* HgMgSeTe [R3m]: GGA-PBE calculated E_gap 0.20 eV
* K2HgO2 [I4/mmm]: GGA-PBEsol V/N 21.1 Å3/atom; vs observed: volume = 21.42 Å³/atom (diffraction)
* gallium arsenide: RPBE harmonic average of the effective mass of holes over crystal directions 0.080 mₑ; vs observed: hole mass = 0.51 m_e (density-of-states)
* scandium gold germanide ScAuGe [F-43m]: GGA-PBEsol (remark: without LO-TO splitting) highest-frequency Γ mode without LO–TO splitting 230 1/cm
* NaPF6 [Fm-3m], +1.5% biaxial strain in the (001) plane: vdW-DF-C09 elastic strain energy 1.777 meV atom⁻¹, mean in-plane normal stress in the tension-positive convention 1.266 GPa
* Sc-Au-Sn compound ScAuSn [P63/mmc]: MACE-MPA-0 (machine-learned potential) elastic tensor component C44 47.35 GPa, Poisson's ratio νH in the Hill approximation 0.312, isotropic aggregate VP 4.004 km s⁻¹, transverse sound velocity vt of the polycrystalline aggregate 2.092 km s⁻¹, ΘD (elastic) 253.1 K
* Ir-Pd compound Ir3Pd [Pm-3m]: PW91 electronic DOS in a window of about ±0.4 eV centered on the Fermi energy 1.418 states/eV per atom
* calcium magnesium antimonide CaMg2Sb2 [P-3m1], -1.5% biaxial strain in the (0001) plane: mBJ harmonic average of the effective mass of holes over crystal directions 0.284 mₑ